First-principles data

According to MACE-MPA-0+D3(BJ) (machine-learned potential), Rb2TlTb3S6 [C2/m] has an atomic volume of 26.5 Å³ per atom. Measurements on SmRuGe (Pnma) find a volume of 19.11 Å³/atom (diffraction). At the PBEsol level, SmRuGe [P4/nmm, no. 129] shows an atomic volume of 20.3 Å³ per atom.